First-principles data

When AuAlF4 [Cmmm, #65] is calculated with SevenNet-0+D3(BJ) (machine-learned potential), the E_form is -2.28 eV per atom.
When Sr2GaNbO6 [P4/mmm, #123] is calculated with LDA, the E_form is -3.10 eV per atom.
We ran LAK on TiPdZn2 [Fm-3m] (+1.6% uniaxial strain along [110]) and found that its DOS within ~0.2 eV of EF is 0.459 states/eV per atom and its mean carrier speed at the Fermi energy is 3.217 10⁵ m/s.
When alpha-quartz silica [P3221, #154] is calculated with rigid-ion Morse (force field), the total energy with respect to the C2 structure is -206.4 meV atom⁻¹.
When HfWCN [Pmn21, #31] is calculated with LDA, the computed energy band gap is 0.00 eV.
As measured, PbS (Fm-3m) has a volume of 25.91 Å³/atom (150 K, diffraction). We ran LDA on galena (lead sulfide) and found that its cell volume per atom is 24.5 Å³/atom.
When LaHfNO2 [Pmma, #51] (at 12 GPa) is calculated with PBEsol, the CBM effective mass is 0.48 m₀.
When Ni4FeRu3 [R-3m] (at 5 GPa) is calculated with PBE, the dilatation ΔV/V is -2.137 %.